{"formula": "red lead (Pb3O4)", "sg": "Pbam", "case": "-0.5% strain applied along the [100] axis", "xc": "DFT (r2SCAN)", "hole effective mass (harmonic mean over directions) [m_e]": 0.525, "strain energy [meV atom⁻¹]": 0.069, "uniaxial normal stress (compression negative) [GPa]": -0.264}
{"formula": "lithium orthovanadate (Li3VO4)", "sg": "C2/m", "expt.": "Li3VO4 (Pmn21): optical gap = 3.87 eV (single crystal, UV-visible transmission edge)", "xc": "DFT-PBEsol", "calculated E_g^dir [eV]": 0.924}